compound	symmetry	case	functional	remark	V/N [Å³/atom]	expt.
SnGe	P-3m1	+1.6% biaxial strain in the (0001) plane	DFT-PBEsol	-	29.4	-
Sc₃Co₆CdIn₂	C2/m, monoclinic	-	BEEF-vdW	-	15.1	-
ordered Hg₀.₂Cd₀.₈S₀.₂Te₀.₈	R3m, rhombohedral	-	DFT (LDA)	-	31.7	-
ordered Zr₀.₅Ti₀.₅B₂	P6/mmm, hexagonal	-	DFT (LDA)	-	9.0	-
Zn2OCl2	P-3m1	-	PBEsol+D3	-	15.3	-
Ca2PtAu	Fm-3m	-	PET-OMAD-S (machine-learned potential)	-	21.4	-
Li2BaCaSb2	P-3m1	-	DFT-PBEsol	-	26.9	-
L21 ScCo₂Sn	-	-	OFR2	-	14.4	volume = 14.81 Å³/atom (diffraction)
Ca₂CuZn₃	R3̄m, rhombohedral	-	rVV10	-	19.7	-
RhAsTe	Pmn2₁, orthorhombic	-	PET-OMAD-S (machine-learned potential)	-	20.3	-
Rb₂KTeF	P4/mmm, tetragonal	-	DFT-PBEsol	-	31.4	-
ordered AlP₀.₅As₀.₂₅Sb₀.₂₅	Amm2, orthorhombic	(001) biaxial strain, ε = -0.75%	GFN1-xTB (tight binding)	-	22.1	-
Mg5Se2Te3	I-4m2	-1.6% uniaxial strain along [001]	DFT (LDA)	-	29.9	-
In4GaP3As2	R3m	+3% uniaxial strain along [11-20]	DFT-r2SCAN	-	26.1	-
WTiZr₂S₈	C2/m, monoclinic	-	r2SCAN+D3(BJ)-ATM	-	20.8	-
Cu₂SiS₃	Cmc2₁, orthorhombic	+2% [100] uniaxial strain	SG4	-	17.1	-
MgZn₂SeTe₂	P3m1, trigonal	+3.6% [0001] uniaxial strain	DFT-PBEsol	-	28.1	-
MgZn2S3	I-4m2	-	DFT-r2SCAN	-	20.5	-
ZnGeSe₃	R3̄, rhombohedral	-	r2SCAN+D3(BJ)	-	22.4	-
Ga3AlP2As2	Pmm2	at 0.5 GPa	PET-OMAD-S (machine-learned potential)	-	21.3	-
antiperovskite Ti₃InN	-	-	MACE-MPA-0 (machine-learned potential)	-	14.9	-
BaRuAs	P4/nmm, tetragonal	(001) biaxial strain, ε = -2%	WC	doubtful: it relaxed to a cell whose proportions differ from the given one's by over 8%	26.4	-
L12 PtCu₃	-	-	BLYP	-	13.6	-
CsKTiF₆	P312, trigonal	-	DFT-r2SCAN	-	21.7	-
Hf3NbC4	Pm-3m	-	HSE03	-	12.1	-
YAgS₂	C2/m, monoclinic	-	DFT-PBEsol	-	22.3	-
ordered In₀.₅Al₀.₅P	C2/m, monoclinic	-	GFN1-xTB (tight binding)	-	18.6	-
NiAg₃In₂	P3̄m1, trigonal	-	AM05	-	16.9	-
Y2Ir2In	Immm	-3% biaxial strain in the (100) plane	DFT (LDA)	-	19.9	-
CaMgNb₂B₈	Immm, orthorhombic	-	PET-OMat-S (machine-learned potential)	-	10.1	-
Pd₈Te	I4/mmm, tetragonal	+1% [001] uniaxial strain	PET-OMat-S (machine-learned potential)	-	16.0	-
NbCrN	P4/nmm	-2% uniaxial strain along [001]	DFT-r2SCAN	-	11.0	unstrained NbCrN (P4/nmm): volume = 11.36 Å³/atom (diffraction)